r2SCAN predicts that Sc2ZrZnN (space group P4/mmm) has a volume of 17.0 Å³ per atom. PBEsol predicts that gallium nitride (GaN) ([1-100] axis strained by +2.4%, remaining dimensions unchanged) has an energy relative to the unstrained cell of 6.714 meV/atom and a uniaxial stress, positive in tension of 7.980 GPa. PBEsol gives AgSnBi (space group F-43m) (remark: without LO-TO splitting) a highest zone-center phonon of 109 cm⁻¹. MACE-MPA-0 (machine-learned potential) predicts that Sc3LaAl8 (space group P3m1) has a formation energy of -0.45 eV per atom. EAM (force field) predicts that L12 Ni3Fe (space group Pm-3m) (+2.4% biaxial strain in (001), no Poisson relaxation) has an energy relative to the unstrained cell of 12.54 meV/atom and a mean in-plane stress, positive in tension of 7.009 GPa. rev-vdW-DF2 gives LiSeAsS (space group Pm) a transverse speed of sound in a polycrystal of 2.353 km/s and an elastic Debye temperature of 282.4 K. PBEsol gives Nb3MoCo2 (space group Fmm2) a volume of 14.7 Å³ per atom. LDA predicts that Zr3C (space group R-3c) has a density of states within about 0.2 eV of the Fermi level of 0.907 states/eV per atom. PET-MAD-S 1.6 (machine-learned potential) gives CsRbCa2P2 (space group P4mm) a shear modulus (Hill average) of 10.47 GPa, a Young's modulus (Hill average) of 27.35 GPa, an elastic constant C11 of 52.52 GPa, an elastic constant C12 of 5.77 GPa, an elastic constant C13 of 18.08 GPa and an elastic constant C33 of 27.15 GPa. SevenNet-0 (machine-learned potential) predicts that LiMn2IO6 (space group R3) has a volume of 12.0 Å³ per atom. PBEsol predicts that InGeTe2 (space group R-3m) ((0001)-plane biaxial strain: +1.5%) has a lowest optical phonon at the zone centre (negative if imaginary) of 59.94 cm⁻¹, a resistivity from phonons at 300 K (in the basal plane) of 42.70 μΩ cm, a resistivity from phonons at 300 K (along c) of 35.90 μΩ cm, an electron-phonon coupling constant λ of 0.910 and an electrons' mean free path at 300 K of 3.963 nm. LDA gives MgRuPdIn (space group F-43m) (-2.4% biaxial strain in the (111) plane, other dimensions held) a calculated band gap of 0.00 eV. PBEsol gives Mn3Co (space group Pm-3m) (remark: doubtful) a density of states within about 0.2 eV of the Fermi level of 1.378 states/eV per atom, a mean Fermi velocity of 2.798 10⁵ m/s, a shear modulus (Hill average) of 157.7 GPa, a Young's modulus (Hill average) of 404.7 GPa, an elastic constant C11 of 424.9 GPa and an elastic constant C12 of 253.5 GPa. rVV10 predicts that fluorine (F) (space group R-3m) (under 2 GPa pressure) (remark: doubtful: two programs disagree under rVV10) has a volume of 11.9 Å³ per atom. HSE12s+SOC gives IrCu5 (space group R32) a density of states within about 0.2 eV of the Fermi level of 0.333 states/eV per atom. PBEsol predicts that Nb4N5 (space group I4/m) ((001)-plane biaxial strain: +0.8%) has a volume of 11.2 Å³ per atom. In experiments on unstrained Nb4N5 (I4/m), the volume is 11.28 Å³/atom (diffraction). r2SCAN gives KSrAs (space group F-43m) a density of 3.084 g/cm³, a mean distance to the nearest neighbour of 3.279 Å, a lattice constant a of 7.573 Å and a mean distance from the As site to its 8 nearest neighbours of 3.279 Å. LDA gives Ge2As2Te5 (space group P-3m1) (uniaxial strain ε = -0.75% along [11-20]) (remark: without LO-TO splitting) a highest zone-center phonon of 197 cm⁻¹. HSE06+D3(BJ) predicts that AuNO2F6 (space group P2/m) has a formation energy of -0.72 eV per atom. PBEsol predicts that CsHTe (space group P21/m) (remark: doubtful) has an electron effective mass of 0.67 electron masses. DD-r2SCANH+SOC predicts that ScAlCl6 (space group C2) has a calculated band gap of 7.11 eV. r2SCAN predicts that ScYN2 (space group Cmmm) has a hole mass (harmonic mean over directions) of 0.377 m_e. SOGGA predicts that ilmenite-type zinc metatitanate has a calculated smallest direct gap of 3.056 eV. When it is measured, the band gap is 3.1 eV. r2SCAN predicts that Sn3NO4F3 (space group R3) has a volume of 17.5 Å³ per atom.